Computed values

KGeTe3 (P-1, triclinic), rubidium substituting for potassium, 1/6 substitution
functional: DD-r2SCANH
theoretical widest gap near the Fermi level: 1.331 eV
theoretical gap between filled and empty levels: 1.331 eV

Au3Te6Br2Cl (P1, triclinic)
functional: r2SCAN+D3(BJ)
volume: 29.3 Å³ per atom

Ta3IrRu3Al intermetallic (I4mm, tetragonal)
functional: TM
volume: 15.2 Å³ per atom

Cd2SSe (Pmmn), (001) surface, 7.8 Å film
functional: HISS
remark: doubtful: it includes the strain energy of another functional's geometry
surface energy: 0.49 J/m²

BaLaZn4 (P6/mmm)
functional: r2SCAN+SOC
density of states within about 0.4 eV of the Fermi level: 0.721 states/eV per atom

W2Ru3Co3 intermetallic (P-6m2, hexagonal), neutral cobalt monovacancy, 24-atom host supercell
functional: HISS
density of states within about 0.4 eV of the Fermi level: 0.375 states/eV per atom

RbNaHgF6 (rubidium sodium mercury fluoride) (P312, trigonal), (11-20) slab, 8.8-Å-thick slab
functional: r2SCAN+SOC
electron affinity: 7.69 eV

TiTaW4 intermetallic (Cmmm, orthorhombic), (100) slab, 8.9-Å-thick slab
functional: HSE
remark: doubtful
density of states within about 0.2 eV of the Fermi level: 0.532 states/eV per atom

MgNb2S4 (magnesium niobium sulfide) (Pnnm, orthorhombic)
functional: r²SCAN
lattice constant a: 5.803 Å
lattice constant b: 12.90 Å
lattice constant c: 3.386 Å

Pb2HgO2Cl2 (C2/m, monoclinic), (010) slab, 5.8-Å-thick slab
functional: HSE
theoretical band gap: 3.48 eV

SrAuSbSe3 (P21/m), (010) surface, 8.0 Å film
functional: HISS
remark: doubtful: it includes the strain energy of another functional's geometry
surface energy: 0.05 J/m²

Mg5Rh6P (magnesium rhodium phosphide) (C2/m, monoclinic), nickel substituting for rhodium (13-fold site), 1/12 substitution
functional: PET-OMat-S (machine-learned potential)
substitution energy: 0.49 eV

TiMo5Al2 intermetallic (R-3m, rhombohedral)
functional: HISS
density of states within about 0.4 eV of the Fermi level: 0.850 states/eV per atom

RaCoN3 (C2/m), (010) surface, 6.7 Å film
functional: HISS
remark: doubtful: the run may have ended in a false, metastable or unconverged electronic or spin state
theoretical band gap: 0.00 eV

CsNaPtAs2 (cesium sodium platinum arsenide) (Cmcm, orthorhombic)
functional: GGA-PBEsol
volume: 26.6 Å³ per atom

Mn6In3GaAl2 intermetallic (Cm, monoclinic)
functional: r²SCAN
net magnetic moment: 1.75 μB per atom

CaScTiPt2 (I-4m2), (100) surface, 6.6 Å film
functional: HSE
remark: doubtful: it includes the strain energy of another functional's geometry
surface energy: 1.37 J/m²

MnAuZn2 intermetallic (I-4m2, tetragonal)
functional: GGA-PBEsol
density of states within about 0.4 eV of the Fermi level: 0.397 states/eV per atom
spin polarisation near the Fermi level: -22.34 %
largest spin moment on one atom: 3.575 μB

Pd9GaSn2 intermetallic (P4/mmm, tetragonal), zinc substituting for palladium (site 4 of 4), with 5.56% zinc
functional: optPBE-vdW
density of states within about 0.4 eV of the Fermi level: 0.338 states/eV per atom

AgCu2Al intermetallic (P4mm, tetragonal)
functional: HSE
theoretical band gap: 0.00 eV

Gd2CoAl4Ge2 (gadolinium cobalt aluminum germanide) (I4/mmm, tetragonal)
functional: vdW-DF2
net magnetic moment: 1.56 μB per atom

Ba2Au3CuAs4 (barium gold copper arsenide) (C222, orthorhombic), cadmium substituting for gold (5-fold site), 1/9 substitution
functional: GGA-PBEsol
density of states within about 0.4 eV of the Fermi level: 0.346 states/eV per atom

SrCuMnTe3 (strontium copper manganese telluride) (P2_1/m, monoclinic), (001) slab, 9.0-Å-thick slab
functional: HISS
remark: doubtful: it includes the strain energy of another functional's geometry
surface energy: 0.23 J/m²

SrMgAl3 intermetallic (I-4m2, tetragonal), neutral aluminum self-interstitial, 45-atom host supercell
functional: HSEsol
density of states within about 0.4 eV of the Fermi level: 0.266 states/eV per atom

Co5Ni3Si4 (cobalt nickel silicide) (Pm, monoclinic), neutral silicon monovacancy (site 4 of 4), 24-atom host supercell
functional: r²SCAN
mean outward shift of the defect site's first shell of neighbours: -0.046 Å
largest shift of a host atom: 0.210 Å

Ni3Au3Te8 (nickel gold telluride) (R-3m, rhombohedral), indium substituting for gold (6-fold site), 1/6 substitution
functional: WC
density of states within about 0.4 eV of the Fermi level: 0.624 states/eV per atom

TiGeTe4 (Cmc21), Se substituting for Te (site 4 of 4), 1 in 24
functional: r2SCAN+D3(BJ)-ATM
substitution energy: -0.39 eV

BaGaGeH (P3m1, trigonal), (11-20) slab, 6.5-Å-thick slab
functional: HSE
theoretical band gap: 0.47 eV

Co4PtNiAl2 intermetallic (C2/m, monoclinic)
functional: GGA-PBEsol
lattice constant a: 8.126 Å
lattice constant b: 3.587 Å
lattice constant c: 7.110 Å

chalcopyrite CuGaTe2, zinc substituting for copper, +2% biaxial strain in the (001) plane, 1/8 doping
functional: SevenNet-l3i5 (machine-learned potential)
substitution energy: -0.47 eV

BaGaF5 (barium gallium fluoride) (C2/c, monoclinic)
functional: HSE
volume: 17.6 Å³ per atom
observed: BaGaF5 (P212121): volume 14.02 Å³/atom (diffraction)

CaY2ZrO6 (R3), Lu substituting for Y (site 2 of 2), 1 in 8
functional: r2SCAN+D3(BJ)
substitution energy: 0.12 eV